Computed values

We ran DFT-LDA on the LaAg<sub>3</sub>Al (100) surface [I4mm, tetragonal] (8.6 Å film) (remark: doubtful) and found that its electronic density of states near the Fermi level (within about 0.2 eV) is 0.618 states/eV per atom.
When neutral Ag on the In site (AgIn) in MnAgIn<sub>2</sub>Se<sub>4</sub> [I-42m, tetragonal] (32-atom cell) is calculated with GGA-PBEsol, the electronic density of states near the Fermi level (within about 0.4 eV) is 0.247 states/eV per atom, the spin polarisation in the vicinity of the Fermi level is -53.48 %, the total spin moment m<sub>s</sub> of the cell is 18.63 Bohr magnetons and the highest spin moment of any atom is 4.069 Bohr magnetons.
We ran DFT-LDA on an Ag-on-Pd substitution (AgPd) in PdAl [P2<sub>1</sub>3, cubic] (1 in 16) and found that its electronic density of states near the Fermi level (within about 0.4 eV) is 0.223 states/eV per atom.
When Sn<sub>3</sub>Ge<sub>2</sub>Se<sub>10</sub> [P-3m1, trigonal] is calculated with rVV10, the lattice parameter a is 3.907 Å and the c is 28.81 Å.
We ran r2SCAN meta-GGA on Ba_K in I3 K2 Rb1 [Immm] (1 in 10) and found that its calculated width of the largest electronic gap close to E<sub>F</sub> is 4.478 eV and its calculated HOMO-LUMO energy gap ΔE<sub>HL</sub> is 0.000 eV.
When a neutral S interstitial in MgS [F-43m] (54-atom cell) is calculated with GW (G₀W₀@PBEsol), the calculated width of the largest electronic gap close to E<sub>F</sub> is 3.954 eV and the calculated HOMO-LUMO energy gap ΔE<sub>HL</sub> is 3.954 eV.
When CrRu2 [C2/m] is calculated with DFT-LDA (remark: doubtful: it includes the strain energy of another functional's geometry), the formation energy is 0.06 eV per atom.
We ran HISS on the NiAl<sub>4</sub> (110) surface [I4/mmm, tetragonal] (5.9 Å film) and found that its calculated E<sub>g</sub> is 0.00 eV.
We ran MACE-MPA-0 (machine-learned potential) on a neutral O monovacancy (VO) in rutile HfO<sub>2</sub> (24-atom cell, Hf-rich) and found that its defect formation enthalpy ΔH<sub>f</sub> is 0.67 eV.
When BeTlSbCl<sub>6</sub> [P3, trigonal] is calculated with r2SCAN meta-GGA, the effective mass of electrons is 1.44 m0.
We ran r2SCAN meta-GGA on the Ti<sub>3</sub>Nb<sub>3</sub>Ge<sub>2</sub>Si (10-10) surface [P-62m, hexagonal] (11.8 Å film) and found that its average nearest-neighbour interatomic distance is 2.582 Å, its film thickness (nucleus to nucleus) is 10.25 Å and its minimum distance between any two atoms is 2.493 Å.
We ran r²SCAN+D3(BJ)-ATM on a Bi-on-Cu substitution (BiCu) in 2H-CuAlO<sub>2</sub> (1 in 8) and found that its calculated width of the largest electronic gap close to E<sub>F</sub> is 1.095 eV and its calculated HOMO-LUMO energy gap ΔE<sub>HL</sub> is 0.000 eV.
We ran HSE06+D3(BJ) on a neutral Zr monovacancy (VZr) in ZrSHCl [R3m, rhombohedral] (28-atom cell) (remark: doubtful: the moment doesn't fit the electron count, so bands are partly filled on this k-mesh) and found that its calculated width of the largest electronic gap close to E<sub>F</sub> is 2.551 eV, its calculated HOMO-LUMO energy gap ΔE<sub>HL</sub> is 0.000 eV, its total spin moment m<sub>s</sub> of the cell is 0.500 Bohr magnetons and its highest spin moment of any atom is 0.072 Bohr magnetons.
When Sc<sub>3</sub>Hf<sub>2</sub>ZrRu<sub>3</sub>Ir<sub>3</sub> [Imm2, orthorhombic] is calculated with r2SCAN meta-GGA, the mean interatomic distance between hafnium and its 8 nearest neighbouring atoms is 2.792 Å.
We ran MS-PBEl on Ca<sub>3</sub>Ag<sub>2</sub>Al<sub>7</sub> [R-3m, rhombohedral] and found that its electronic density of states near the Fermi level (within about 0.4 eV) is 0.369 states/eV per atom.
We ran HSE12s on a Pt-on-Ni substitution (PtNi) in C15 CeNi<sub>2</sub> (1 in 16) and found that its electronic density of states near the Fermi level (within about 0.4 eV) is 0.914 states/eV per atom.
We ran rigid-ion Morse (force field) on Ni<sub>2</sub>SnO<sub>4</sub> [Fd-3m, cubic] and found that its VRH Poisson's ratio is 0.358, its polycrystalline longitudinal sound velocity is 6.047 km/s, its v<sub>t</sub> (polycrystal) is 2.845 km/s and its Θ<sub>D</sub> (elastic) is 424.5 K.
When the WPd<sub>4</sub>Au (110) surface [Pmmm, orthorhombic] (6.8 Å film) is calculated with SevenNet-0 (machine-learned potential), the γ<sub>surf</sub> is 1.65 J m⁻².
We ran GGA-PBEsol on the Zr<sub>2</sub>N<sub>2</sub>O (001) surface [C2/m, monoclinic] (13.4 Å film) and found that its work function is 2.57 eV.
When NbAs<sub>2</sub> [C2/m, monoclinic] is calculated with r2SCAN meta-GGA, the lattice parameter a is 9.375 Å, the lattice parameter b is 3.420 Å and the c is 7.837 Å. In experiments on it, a = 9.354, b = 3.381, c = 7.799 Å (on the paper's own axes).
When the V<sub>3</sub>Ru (001) surface [Cmcm, orthorhombic] (6.3 Å film) is calculated with PET-MAD-S 1.6 (machine-learned potential), the γ<sub>surf</sub> is 2.96 J m⁻².
When a neutral Sb monovacancy (VSb) (site 1 of 4) in In<sub>6</sub>AlSb<sub>7</sub> [I-4m2, tetragonal] (28-atom cell) is calculated with r2SCAN meta-GGA, the mean radial shift ⟨Δr⟩ of the defect's first neighbours (negative if inward) is -0.232 Å and the maximum displacement of a host atom from its unrelaxed position is 1.198 Å.
We ran r2SCAN meta-GGA on the HfTi<sub>4</sub>N<sub>5</sub> (010) surface [Immm, orthorhombic] (4.3 Å film) and found that its average nearest-neighbour interatomic distance is 2.079 Å, its film thickness (nucleus to nucleus) is 2.383 Å and its minimum distance between any two atoms is 2.070 Å.
We ran r2SCAN meta-GGA on the (110) surface of Ti3Nb2Ru5 [P2/m] (11.2 Å film) and found that its electronic density of states near the Fermi level (within about 0.2 eV) is 0.613 states/eV per atom.